Simulation summary

Q: What does r²SCAN give for monoclinic As2 B3 Ga1 N1 P1 (Cm, No. 8)?
A: The average volume per atom is 13 A^3/atom.

Q: What does PET-OMat-S (machine-learned potential) give for orthorhombic Cu5 Sn1 (Cmmm, No. 65) (at 16 GPa)?
A: The average volume per atom is 12 A^3/atom.

Task: estimate the SOGGA result for cubic As1 Au1 Pb1 (P2_13, No. 198).
Answer: average volume per atom 23 A^3/atom

Task: estimate the r²SCAN result for hexagonal Ag1 Sb1 Sr1 (P-6m2, No. 187).
Answer: average volume per atom 29 A^3/atom
Experimentally, Ag1 Sb1 Sr1 (P63/mmc) has a volume of 27.93 Å³/atom (diffraction).

Q: What does M06-SX give for tetragonal Au1 In1 Se2 (I-42d, No. 122)?
A: The average volume per atom is 28 A^3/atom.

Q: What does GGA-PBEsol give for Cu2LaYS4 (I-4m2)?
A: The average volume per atom is 20 A^3/atom.

Task: estimate the GGA-PBEsol result for tetragonal Ba1 Cu1 Te2 (P4/nmm, No. 129).
Answer: average volume per atom 29 A^3/atom

Task: estimate the GGA-PBEsol result for rhombohedral Al7 P4 Sb3 (R3, No. 146).
Answer: average volume per atom 24 A^3/atom

Q: What does r2SCAN+rVV10 give for alpha-NiMoO4 (+2.4% biaxial strain in the (100) plane)?
A: The average volume per atom is 12 A^3/atom.

Task: estimate the r²SCAN result for Ba4BiI5 (Immm).
Answer: average volume per atom 50 A^3/atom

Task: estimate the GGA-PBEsol result for rhombohedral Li1 Mn1 Ru2 (R-3m, No. 166) (at 6 GPa).
Answer: average volume per atom 12 A^3/atom

Task: estimate the r²SCAN result for MnAl12 (Im-3) (+1.5% biaxial strain in the (001) plane).
Answer: average volume per atom 16 A^3/atom

Task: estimate the MEAM (force field) result for CrMn3Ni2 (Amm2) (+2.4% biaxial strain in the (001) plane).
Answer: average volume per atom 12 A^3/atom

Q: What does DFT-LDA give for Cs4CrSe4 (I-42m)?
A: The average volume per atom is 37 A^3/atom.

Q: What does PET-OMat-S (machine-learned potential) give for tetragonal Fe2 Lu2 O3 Se2 (I4/mmm, No. 139)?
A: The average volume per atom is 16 A^3/atom.

Q: What does PET-OMat-S (machine-learned potential) give for rhombohedral Rh3 Y2 Zr2 (R-3m, No. 166) (-1% biaxial strain in the (0001) plane)?
A: The average volume per atom is 21 A^3/atom.